Computed values

With r2SCAN+rVV10, we obtain for Ge3S5Se (R3) a lowest optical-branch frequency at the BZ center (negative for an imaginary mode) of 102.6 1/cm.
Calculations on Hf2RuPd (Fm-3m) with r²SCAN (remark: doubtful: two programs disagree under PBEsol) yield a bulk resistivity at room temperature of 24.9 μΩ·cm.
With LC-ωPBE, we obtain for Cs2PdF3Cl (Amm2) a mean atomic volume of 27.3 A^3/atom.
With GGA-PBEsol, we obtain for Zn3Al2Se6 (R3) a formation energy from the elements of -0.73 eV atom⁻¹.
With r²SCAN, we obtain for Pt5Zn3 (R-3m) a DOS within ~0.2 eV of EF of 0.416 states/eV per atom.
Calculations on NaZr2N3 (P-3m1) with r²SCAN yield an average electronic part of the relative permittivity of 7.304, a long-wavelength index of refraction (isotropic average) of 2.703 and a double refraction (ne − no) of -0.776.
With r2SCAN+rVV10, we obtain for MoTeS4 (P2/m) (+3% biaxial (100) strain at constant perpendicular cell length) (remark: without LO-TO splitting) a top zone-centre optical mode of 298 1/cm.
With DFT-LDA, we obtain for AgCu (P63/mmc) (remark: without LO-TO splitting) a top zone-centre optical mode of 293 1/cm.
With GGA-PBEsol, we obtain for Mg4Zn2S4TeSe (Cm) an average electronic part of the relative permittivity of 5.221 and a long-wavelength index of refraction (isotropic average) of 2.285.
With r²SCAN, we obtain for MnCo (Pmma) (at a pressure of 2 GPa) a mean atomic volume of 10.0 A^3/atom.
With DFT-LDA, we obtain for IrNiSi4 (R-3m) a formation energy from the elements of -0.50 eV atom⁻¹.
With MACE-MPA-0 (machine-learned potential), we obtain for Mg2TiAl (P4/mmm) a VRH shear modulus G of 45.97 GPa, a Young's modulus (Voigt–Reuss–Hill average) of 111.7 GPa, an elastic stiffness coefficient c11 of 93.84 GPa, an elastic stiffness coefficient c12 of 57.56 GPa, an elastic stiffness coefficient c13 of 42.91 GPa and an elastic stiffness coefficient c33 of 112.2 GPa.
With GGA-PBEsol, we obtain for Hf5Pt3 (P-4m2) a mean atomic volume of 18.2 A^3/atom.
With PET-OMAD-S (machine-learned potential), we obtain for Ta3Mg (P4/mmm) a mean atomic volume of 18.2 A^3/atom.
Calculations on Pt2AgAu5 (I4/mmm) (-3% uniaxial deformation along [110]) with PET-OMAD-S (machine-learned potential) yield an E_strained − E_unstrained of 2.399 meV atom⁻¹ and a σ_uniaxial (tensile > 0) of -1.569 GPa.
Calculations on MgPb2S2Se (I4/mmm) with PBE0 yield a photon energy at which the absorption coefficient reaches 10 μm⁻¹ of 3.199 eV, a reflectivity at 589 nm of 28.09 %, a refractive index n (λ = 589 nm) of 3.255, an optical extinction coefficient at a wavelength of 589 nm of 0.000, a refractive index n (λ = 193 nm) of 1.566 and an optical extinction coefficient at a wavelength of 193 nm of 1.974.
Calculations on BaZrN2 (I-42d) with GGA-PBEsol yield a Debye temperature from elastic constants of 279.6 K.
Calculations on Rb2CaMgF6 (Fm-3m) (at 4.5 GPa) with M11-L yield a computed minimum direct energy gap of 8.124 eV.
Calculations on tetragonal silicon(IV) sulfide (I-42d) with LAK (remark: doubtful: it includes the strain energy of another functional's geometry) yield a formation energy from the elements of -0.78 eV atom⁻¹. In the lab, SiS2 (Ibam) shows a formation enthalpy of -250.6 kJ/mol (298 K).
With SCAN, we obtain for AlB2P2As (I-4m2) ((001) in-plane biaxial strain of +1%) a computed minimum direct energy gap of 0.969 eV.
Calculations on wolframite-type nickel(II) molybdate (P2/c) (+2.4% uniaxial deformation along [100]) with rMS-RPBEl (remark: not the ground state) yield a largest local magnetic moment (spin contribution) of 1.642 μB. In experiments on unstrained NiMoO4 (C2/m), the ordered moment is 1.62 μB (for Ni, 1.5 K, neutron powder diffraction).
Calculations on BaAg2NbS4 (I222) with r²SCAN yield a lowest optical-branch frequency at the BZ center (negative for an imaginary mode) of 11.44 1/cm.
With r²SCAN, we obtain for CsRbV2N4 (F-43m) a computed E_gap of 0.78 eV.
With vdW-DF2, we obtain for scheelite lutetium vanadate a computed minimum direct energy gap of 2.316 eV. As measured, LuVO4 (I41/amd) has a band gap of 3.8 eV (single crystal).